Compound, Space group, Case, observed, Method, Remark, Result
NdOI, P4/nmm, at 8 GPa, -, r2SCAN, -, magnetic moment 1.00 μB per atom
Co₆Al₂C, P4/mmm, -, -, PBEsol, -, volume 10.3 Å³ per atom
2H-aluminum phosphide, -, -, "AlP (sphalerite, F-43m): electronic permittivity = 7.5 (derived from refractive index measurements)", PBE, -, lowest optical phonon at the zone centre (negative if imaginary) 105.2 cm⁻¹; mean electronic relative permittivity 8.203
tin dioxide, -, isolated sheet, -, HSE06, -, calculated smallest direct gap 4.733 eV
cadmoindite (cadmium indium sulfide), -, -, "density = 5 g/cm³, a = 10.854 Å (powder X-ray diffraction)", PBEsol, -, density 4.905 g/cm³; mean distance to the nearest neighbour 2.547 Å; lattice constant a 10.84 Å; mean distance from the Cd site to its 4 nearest neighbours 2.521 Å
Ga₃Al₃P₂As₄, P3m1, [11̄00]–[0001] shear strain: +1.12%, -, optB88-vdW, -, electron effective mass 0.10 electron masses
ordered Si₀.₂₅Ge₀.₇₅, P4̄m2, -, -, WC, -, formation energy 0.02 eV per atom
CrTiHfN₃, P3m1, "under uniaxial strain of +2.4% in the [0001] direction, other dimensions fixed", -, PBEsol, -, magnetic moment 0.00 μB per atom
AuInSSe, Pmm2, -, -, PET-OMat-S (machine-learned potential), doubtful: it includes the strain energy of another functional's geometry, formation energy -0.10 eV per atom
PbSi₃, P4̄m2, -, -, PET-OMAD-S (machine-learned potential), without LO-TO splitting, highest zone-center phonon 439 cm⁻¹
RuVO₄, Cmmm, -, -, PBEsol, -, volume 9.9 Å³ per atom
AlB5N6, Cm, +2.4% biaxial strain in the (001) plane, -, LDA, -, lattice constant a 14.14 Å; lattice constant b 2.678 Å; lattice constant c 4.269 Å; density 3.392 g/cm³; mean distance to the nearest neighbour 1.577 Å; shortest distance from B to its first shell of neighbours 1.505 Å
Mo2Se3Te, Pmn21, -, -, PBE+D3(BJ), -, formation energy -0.56 eV per atom
ordered Si₀.₅Sn₀.₅, C2/c, -, -, PBE0@PBE, -, calculated band gap 1.28 eV
Ni₄P₃S₅, R3, -, -, LDA, doubtful: it includes the strain energy of another functional's geometry, formation energy -0.52 eV per atom
MgPbBi₂, P4/mmm, ε_biax = +1.2% in the (001) plane, -, LDA, -, volume 28.1 Å³ per atom
L10 iron palladium, P4/mmm, -, "Fe0.5Pd0.5 (alloy, Fm-3m): saturation moment per atom = 1.586 μB", r2SCAN, -, magnetic moment 1.71 μB per atom
cubic cesium lead bromide, -, -, "CsPbBr3 (Pnma): hole mass = 0.24 m_e (single crystal, angle-resolved photoelectron spectroscopy)", SCAN, -, hole mass (harmonic mean over directions) 0.162 m_e
Sr₂GeMnO₆, P3̄m1, at 3 GPa, -, PBE, not the ground state, largest spin moment on one atom 2.673 μB
Zn₂HfSiO₆, R3, -, -, PBE0@PBE, -, calculated smallest direct gap 6.329 eV
NiH, Fm-3m, -, -, AM05, -, mean Fermi velocity 4.302 10⁵ m/s; shear modulus (Hill average) 78.63 GPa; Young's modulus (Hill average) 210.7 GPa; elastic constant C11 321.2 GPa; elastic constant C12 168.5 GPa; elastic constant C44 80.19 GPa
Hg₂Zn₂S₃Se, P3m1, -, -, r2SCAN, doubtful: it includes the strain energy of another functional's geometry, formation energy -0.56 eV per atom
fcc gold, -, -, "shear modulus = 28 GPa (fcc, polycrystal), Young's modulus = 74.5 GPa (fcc), C11 = 192.44 GPa (single crystal, 296.5 K), C12 = 157 GPa (fcc)", LDA, -, density of states within about 0.2 eV of the Fermi level 0.272 states/eV per atom; mean Fermi velocity 13.88 10⁵ m/s; shear modulus (Hill average) 31.06 GPa; Young's modulus (Hill average) 88.39 GPa; elastic constant C11 208.4 GPa; elastic constant C12 182.6 GPa
ordered CdS₀.₅Se₀.₅, P3m1, -, -, PBE, -, shear modulus (Hill average) 15.64 GPa; Young's modulus (Hill average) 42.38 GPa; elastic constant C11 70.82 GPa; elastic constant C12 40.44 GPa; elastic constant C13 34.10 GPa
SnCSi₆, R3m, ε_biax = +0.5% in the (0001) plane, -, GFN1-xTB (tight binding), -, volume 19.9 Å³ per atom
LaZrNO₂, I2₁2₁2₁, -, -, optB88-vdW, doubtful: it includes the strain energy of another functional's geometry, formation energy -3.10 eV per atom
PtNi₂, P3̄m1, -, -, PET-OMat-S (machine-learned potential), -, lowest optical phonon at the zone centre (negative if imaginary) 91.75 cm⁻¹
MoIrSi, F4̄3m, -, -, PBEsol, -, density of states within about 0.2 eV of the Fermi level 0.720 states/eV per atom; mean Fermi velocity 3.886 10⁵ m/s
TiTa₄Ru₅, P4/mmm, -, -, AM05, -, calculated band gap 0.00 eV
Co₄HfAl₃, Im3̄m, -, -, PBE, -, magnetic moment 0.11 μB per atom
InScO₃, R32, -, -, MACE-MPA-0 (machine-learned potential), without LO-TO splitting, highest zone-center phonon 590 cm⁻¹
Hf₃SSe₃Te₂, -, isolated sheet, -, HSE06, -, calculated band gap 0.68 eV